DFT results

[DFT-PBEsol] YGaV2O8 (I-4, #82): formation energy = -2.49 eV/atom
[DFT (LDA)] Y2ZrZn (P4mm, #99): formation energy = -0.11 eV/atom
[DFT-PBEsol] Li2PbTe3 (Imm2) (remark: without LO-TO splitting): highest zone-center phonon = 353 cm-1
[hybrid DFT (HSE06)] GeSi7 (P3m1, #156), using the SnSi7 cell parameters: theoretical band gap = 1.05 eV
[GW (G₀W₀@r2SCAN)] half-Heusler HfCoBi: theoretical band gap = 1.21 eV
[DFT (r2SCAN)] Sc2HfO (Cmmm, #65): volume = 17.3 Å³/atom
[HSEsol] CdCu2ZnO4 (P-42m, #111) (remark: doubtful): theoretical band gap = 2.13 eV
[PBEsol+SOC] TiV2Mn3 (P4/mmm, #123) (remark: doubtful): density of states within about 0.2 eV of the Fermi level = 0.460 states/eV per atom, largest spin moment on one atom = 1.127 μB, largest orbital moment on one atom, in size = 0.013 μB
[DFT-PBEsol] SnTe (P42/mmc): volume = 35.4 Å³/atom [expt.: SnTe (Fm-3m): volume = 31.11 Å³/atom (diffraction)]
[DFT-PBEsol] MnGaAl2 (I4/mmm, #139): bulk modulus = 118 GPa
[r2SCAN+SOC] Zn5S4Te (R3m), at 4.5 GPa: volume = 20.1 Å³/atom
[DFT (r2SCAN)] RbNaLi2S2 (P4mm, #99): mean lattice thermal conductivity at 300 K = 2.071 W/(m K), lattice thermal conductivity across the c axis at 300 K = 2.491 W/(m K), lattice thermal conductivity along the c axis at 300 K = 1.230 W/(m K), mean lattice thermal conductivity at 300 K with a single isotope of each element = 2.084 W/(m K)